[r2SCAN] RbAl(SeO4)2 in P-1: volume per atom = 16 Å³ per atom
[r2SCAN+rVV10] Cs2ZnBr4 in Pnma: E_f = -1.7 eV atom⁻¹
[r2SCAN, calibrated] Co3FeO4 in I222, element: Fe: isomeric shift of the ⁵⁷Fe Mössbauer line = 0.79 mm/s
[r2SCAN] WZnPb2O6 in Pmn2_1: E_f = -1.8 eV atom⁻¹
[r2SCAN] WVNaO6 in P312: E_f = -2.3 eV atom⁻¹
[r2SCAN] Ca2BN5 in R-3m: theoretical minimum vertical gap between the valence and conduction bands = 3.01 eV
[HSE06] Ba2HgO2I2 in C2/m: theoretical bandgap = 4.2 eV
[r2SCAN+U] MoO2 in C2/m: ρ = 5.73 g/cm^3, E_compound − E_competing phases = 77 meV per atom, DOS(E_F) = 0.10 per eV per atom; vs observed: MoO2 (monoclinic, P21/c): density 6.44 g/cm³
[HSEsol] K2CuAuCl6 in P21/c: net magnetic moment μ = 0.0 μ_B/atom
[r2SCAN] GaFeMnSe4 in I-4: E_f = -0.6 eV atom⁻¹
[r2SCAN+rVV10] SeO2 in Ama2: volume per atom = 14 Å³ per atom; vs observed: SeO2 (P42/mbc): volume 14.65 Å³/atom (173 K, diffraction)
[r2SCAN] LaBO3 in R-3c: volume per atom = 14 Å³ per atom; vs observed: LaBO3 (Pnma): volume 12.52 Å³/atom (diffraction)